Simulation summary

Compound; Space group; System; Theory; Volume [Å^3/atom]; experiment
Zn3Sc2Ge; R-3m; -; DFT (LDA); 15.8; -
InHf4B2P; P-6m2; -; optB88-vdW; 17.7; -
spinel AgIn5S8; -; -; HISS; 22.6; -
TaNbRu4Rh2; P4/mmm; -; DFT (LDA); 14.0; -
Mg2SCl2; R-3m; -; r2SCAN+D3(BJ); 20.0; -
AlP; P-6m2; -; BLYP; 18.3; -
BaAlAu2Zn; I-4m2; -; HSE12s+SOC; 23.2; -
tricobalt nitride; P6322; -; DFT-PBEsol; 9.2; -
SnH4; C2/c; -; DFT (LDA); 12.4; -
ZnMg5O6; P-6m2; at 8 GPa; PET-OMat-S (machine-learned potential); 10.8; -
CaC2N2Se2; C2/c; -; DFT-HSE06; 19.4; -
Pb3CdSe4; C2/m; -0.75% biaxial strain in the (010) plane; DFT-PBEsol; 26.6; -
Pb2Ge2STe3; R3m; (0001) biaxial strain, ε = +1.2%; DFT (LDA); 27.5; -
Rb3CsH4Se4; P1; -2% [100] uniaxial strain; DFT-r2SCAN; 30.3; -
Sn2TiSrBa2O9; P-3m1; -; LDA+U; 13.2; -
wurtzite indium mononitride; -; (10-10) biaxial strain, ε = -3%; PET-OMAD-S (machine-learned potential); 15.0; unstrained InN (P63mc): volume = 15.39 Å³/atom (diffraction)
InBSb2; P-4m2; -1% [100] uniaxial strain; HSE12s; 25.3; -
Al2WTa; Pm; -; DFT-PBEsol; 15.7; -
Cu2SrTe2; I4/mmm; -; BLYP; 26.7; -
YSeCl; Pmmn; -; r2SCAN+D3(BJ); 28.6; -
In2AlGaP3As; Cm; -1% biaxial strain in the (010) plane; GFN1-xTB (tight binding); 23.6; -
L21 InAu2Hf; -; -; SevenNet-l3i5 (machine-learned potential); 19.6; volume = 17.28 Å³/atom (diffraction)
HfNH; F-43m; -; DFT-PBEsol; 10.0; -
NiPdSi4; P4/mmm; -; DFT-r2SCAN; 14.5; -
Zn2CdS2Se; C222; (001) biaxial strain, ε = +1.5%; PET-MAD-S 1.6 (machine-learned potential); 20.5; -
GaAuZr; P-6m2; -; r2SCAN+SOC; 18.4; -
ordered Zr2.5Ti0.5Sn; I4/mmm; -; DFT-HSE06; 21.5; -
LaAg2Al3; P6/mmm; -; DFT-r2SCAN; 19.8; -
Au4CdSc; F-43m; -; mBEEF; 18.7; -
ordered SrGa1.5Al0.5; P-6m2; -; HISS; 26.4; -
AlY3N; Pm-3m; (111) biaxial strain, ε = +0.8%; r2SCAN+rVV10; 21.8; -
Rh3Cu; I4/mmm; -; DFT-PBEsol; 13.0; -